Volume, by material and method

### Yb2Pd3Ga9 (C2/c)
| source | value | notes |
|---|---|---|
| r2SCAN | 16.86 Å³/atom | calculated |
| experiment | 17.00 Å³/atom | 298 K, diffraction |

### C5H7Cl2N5 (Pnma)
| source | value | notes |
|---|---|---|
| r2SCAN+D3(BJ) | 10.6 Å³/atom | calculated |
| HSE06+D3 | 10.8 Å³/atom | calculated |
| r2SCAN+D3(BJ)+SOC | 10.61 Å³/atom | calculated |
| r2SCAN+rVV10 | 10.49 Å³/atom | calculated |
| rVV10 | 10.66 Å³/atom | calculated |
| experiment | 10.73 Å³/atom | 150 K, diffraction |

### C11H8Br2 (P21)
| source | value | notes |
|---|---|---|
| r2SCAN+rVV10 | 11.83 Å³/atom | calculated |
| experiment | 12.37 Å³/atom | 150 K, diffraction |

### CsBrO4 (I41/amd)
| source | value | notes |
|---|---|---|
| HSE06 | 21.25 Å³/atom | calculated |
| PBEsol | 20.12 Å³/atom | calculated |
| r2SCAN | 20.24 Å³/atom | calculated |
| SG4 | 21.07 Å³/atom | calculated |
| LDA | 17.29 Å³/atom | calculated |
| experiment | 20.42 Å³/atom | diffraction |

### β-white P
| source | value | notes |
|---|---|---|
| r2SCAN+D3(BJ) | 25.84 Å³/atom | calculated |
| HSE06+D3(BJ) | 23.33 Å³/atom | calculated |
| PET-MAD-S 1.6+D3(BJ) (machine-learned potential) | 25.77 Å³/atom | calculated |
| rVV10 | 25.88 Å³/atom | calculated |
| LDA | 22.45 Å³/atom | calculated |
| experiment | 26.47 Å³/atom | 158 K, diffraction |

### β-SiBr4
| source | value | notes |
|---|---|---|
| r2SCAN+D3(BJ) | 33.42 Å³/atom | calculated |
| LDA | 29.97 Å³/atom | calculated |
| CHGNet 0.3.0+D3(BJ) (machine-learned potential) | 31.08 Å³/atom | calculated |
| rev-vdW-DF2 | 32.71 Å³/atom | calculated |
| r2SCAN+rVV10 | 32.76 Å³/atom | calculated |
| experiment | 33.91 Å³/atom | 147 K, diffraction |

### Nowotny chimney-ladder Mn15Si26
| source | value | notes |
|---|---|---|
| PBE0 | 12.33 Å³/atom | calculated |
| r2SCAN | 11.7 Å³/atom | calculated |
| PBEsol | 11.63 Å³/atom | calculated |
| PBE | 11.95 Å³/atom | calculated |
| LDA | 11.38 Å³/atom | calculated |
| experiment | 12.18 Å³/atom | diffraction |

### RbHoSe2 (R-3m)
| source | value | notes |
|---|---|---|
| r2SCAN+rVV10 | 29.68 Å³/atom | calculated |
| PBE | 30.82 Å³/atom | calculated |
| experiment | 29.92 Å³/atom | 273 K, diffraction |

### C3H6CdO6 (C2/c)
| source | value | notes |
|---|---|---|
| r2SCAN+rVV10 | 9.64 Å³/atom | calculated |
| experiment | 9.90 Å³/atom | 293 K, diffraction |

### K4P4O12·2H2O (P-1)
| source | value | notes |
|---|---|---|
| r2SCAN | 14.15 Å³/atom | calculated |
| experiment | 14.23 Å³/atom | diffraction |

### minyulite (KAl2(PO4)2F·4H2O)
| source | value | notes |
|---|---|---|
| the RPA on the volume (on r2SCAN's orbitals) | 9.69 Å³/atom | calculated |
| r2SCAN+rVV10 | 9.46 Å³/atom | calculated |
| HSE06+D3 | 9.43 Å³/atom | calculated |
| experiment | 9.66 Å³/atom | diffraction |

### LiBeAs (P4/nmm)
| source | value | notes |
|---|---|---|
| r2SCAN | 14.42 Å³/atom | calculated |
| SevenNet-l3i5 (machine-learned potential) | 14.55 Å³/atom | calculated |
| LDA | 13.66 Å³/atom | calculated |
| PBE | 14.51 Å³/atom | calculated |
| HSE06 | 14.29 Å³/atom | calculated |
| experiment | 14.57 Å³/atom | diffraction |

### K6Sn3As5 (Pmmn)
| source | value | notes |
|---|---|---|
| r2SCAN+rVV10 | 30.58 Å³/atom | calculated |
| experiment | 31.00 Å³/atom | diffraction |

### CeCdAsO (P4/nmm)
| source | value | notes |
|---|---|---|
| r2SCAN | 20.32 Å³/atom | calculated |
| experiment | 20.05 Å³/atom | diffraction |

### C13H6S12 (P-1)
| source | value | notes |
|---|---|---|
| HSE06+D3 | 15.92 Å³/atom | calculated |
| r2SCAN+rVV10 | 14.95 Å³/atom | calculated |
| r2SCAN+D4 | 15.18 Å³/atom | calculated |
| rVV10 | 14.95 Å³/atom | calculated |
| r2SCAN+D3(BJ) | 14.86 Å³/atom | calculated |
| experiment | 15.35 Å³/atom | 150 K, diffraction |

### Li3(TeO3)(OH) (P21/m)
| source | value | notes |
|---|---|---|
| r2SCAN+rVV10 | 11.32 Å³/atom | calculated |
| experiment | 11.85 Å³/atom | 293 K, diffraction |